When the (0 0 1) surface of As₂HfNi₄ (P4₂/mnm) (5.6 Å film) is calculated with revPBE, the electronic density of states near the Fermi level (within about 0.2 eV) is 0.938 states/eV per atom. We ran PBEsol on ζ-Fe2N-type CW₂ and found that its cell length a is 4.709 Å, its b-axis length is 6.048 Å and its lattice parameter c is 5.183 Å. Experimentally, it has a = 4.719, b = 6.017, c = 5.181 Å (single crystal, single-crystal X-ray diffraction, on the paper's own axes). We ran LDA on Mn on the Sn site (next to 2 Ge and 2 Si) in ordered Sn₀.₁₈₇₅Si₀.₁₈₇₅Ge₀.₆₂₅ (Imm2) (1 in 6) (remark: doubtful: the moment doesn't fit the electron count, so bands are partly filled on this k-mesh) and found that its net spin magnetisation per cell is 3.427 μ_B and its maximum site-projected spin moment is 3.692 μ_B. When neutral Cu on the Th site in CuTh₂ (I4/mcm) (24-atom cell) is calculated with r2SCAN, the electronic density of states near the Fermi level (within about 0.4 eV) is 1.079 states/eV per atom. We ran PBE on the (110) surface of B2 RuAl (Pm-3m) (10.5 Å film) (remark: doubtful: it includes the strain energy of another functional's geometry) and found that its E_surf is 2.27 J m⁻². We ran r2SCAN+D3(BJ) on MoSSe (C2/m) and found that its cell length a is 26.04 Å, its b-axis length is 3.235 Å, its lattice parameter c is 5.591 Å, its ρ_calc is 5.955 g/cc, its average nearest-neighbour interatomic distance is 2.440 Å and its interaxial angle β in the conventional cell is 101.3 deg. When ordered PbSe₀.₁₂₅S₀.₃₇₅Te₀.₅ (I4/mmm) is calculated with PBEsol, the highest Γ-point phonon frequency of the simulation cell is 164.7 cm-1. We ran MACE-MPA-0 (machine-learned potential) on Bi on the Nb site in HfNbO₄ (P4̄m2) (1 in 4) and found that its substitutional energy is 0.97 eV. When the (100) surface of In2NAs (Pmn21) (5.8 Å film) is calculated with r2SCAN, the electron affinity (EA) is 4.46 eV. When GaS (P63mc) is calculated with LDA, the CBM effective mass is 0.45 m0. We ran MACE-MPA-0 (machine-learned potential) on Ca2TiSnO6 (P4/mmm) and found that its bulk elastic modulus is 169 GPa. When the (112̄0) surface of ordered Cd₀.₅Hg₀.₅BeS₂ (P3m1) (5.6 Å film) is calculated with PET-OMat-S+D3(BJ) (machine-learned potential), the E_surf is 0.36 J m⁻². We ran HSE06 on ordered Zr₀.₅Ti₀.₅O₂ (I4₁/a) (remark: doubtful: it includes the strain energy of another functional's geometry) and found that its alloy formation enthalpy from the P42/nmc parent compounds ZrO₂ and TiO₂ is -66.84 meV atom⁻¹. We ran PBEsol on the (0001) surface of ilmenite CdSnO3 (R-3) (15.0 Å film) and found that its ionization potential is 6.42 eV. We ran vdW-DF2 on the (0 1 0) surface of O₄TiV (Cmmm) (9.9 Å film) and found that its electronic density of states near the Fermi level (within about 0.2 eV) is 0.333 states/eV per atom, its spin polarization near the Fermi level is 99.99 % and its maximum site-projected spin moment is 1.359 μ_B. When the (0001) surface of Ga₂Li₃ (R3̄m) (4.6 Å film) is calculated with PBE (remark: doubtful: it includes the strain energy of another functional's geometry), the E_surf is 0.68 J m⁻². When KRbSe₃ (Cm) is calculated with PBEsol, the Rb–neighbour distance averaged over the 7 closest atoms is 3.426 Å. We ran PBE+D3(BJ) on a freestanding sheet of Janus PtSSe (2 layers) (remark: doubtful) and found that its electron affinity (EA) is 5.36 eV. When the (11-20) surface of Ga2AlN3 (P3m1) (7.9 Å film) is calculated with PBEsol, the electron affinity (EA) is 3.94 eV. When the (010) surface of HfZr4N5 (Immm) (6.8 Å film) is calculated with vdW-DF, the work function is 2.09 eV. We ran PBEsol on Zn on the Pt site in L12 NiPt₃ (Pm3̄m) (16.7% Zn) (remark: doubtful) and found that its net spin magnetisation per cell is 1.934 μ_B. We ran PBEsol on the (0 0 1) surface of Cl₂Ga (Pnna) (9.5 Å film) and found that its electron affinity (EA) is 3.25 eV. We ran r2SCAN on the (1 0 0) surface of HLaS (P4/nmm) (8.1 Å film) and found that its calculated E_g is 1.66 eV. When the (100) surface of ThOS (P4/nmm) (7.9 Å film) is calculated with PBEsol, the ionization potential is 4.99 eV. When a freestanding sheet of I₂La₂Te (R3̄m) (1 layer) is calculated with r2SCAN+D3(BJ), the electronic density of states near the Fermi level (within about 0.2 eV) is 0.456 states/eV per atom. When the (112̄0) surface of GaInMgO₄ (R3m) (5.0 Å film) is calculated with PBEsol, the calculated smallest valence-to-conduction band gap at the same k-point is 1.597 eV. When ordered In₀.₃₇₅Al₀.₃₇₅Ga₀.₂₅As (Pm) is calculated with r2SCAN (remark: doubtful: it includes the strain energy of another functional's geometry), the enthalpy of formation is -0.48 eV atom⁻¹. We ran PBEsol on Hg on the Ga site in a sheet of GaSe (under -1% of biaxial strain in its plane, 5.56% Hg) and found that its out-of-plane distance between the outermost atoms is 4.924 Å, its average nearest-neighbor distance at the 4-coordinate dopant site is 2.611 Å and its per-atom area change ΔA/A_0 is 0.000 %. We ran optB88-vdW on neutral S on the Se site (site 2 of 2) in ordered CdS₀.₅Se₀.₅ (R3m) (32-atom cell, from the pure elements) (remark: doubtful: it includes the strain energy of another functional's geometry) and found that its ΔE_f is -0.42 eV. When C₆Ge₅Sn (Cm) is calculated with PET-OMAD-S (machine-learned potential), the speed of sound (shear waves, polycrystal) is 4.511 km/s and the Debye temperature from elastic wave velocities is 638.4 K. When a freestanding sheet of GeSe₆Sn₂ (C2/m) (2 layers) is calculated with SCAN, the electron affinity (EA) is 5.56 eV. When the (1 1 0) surface of zinc-blende GaN (4.8 Å film) is calculated with HSE06@PBE, the calculated E_g is 2.28 eV. In experiments on bulk GaN (cubic, F-43m), the band gap is 3.3 eV.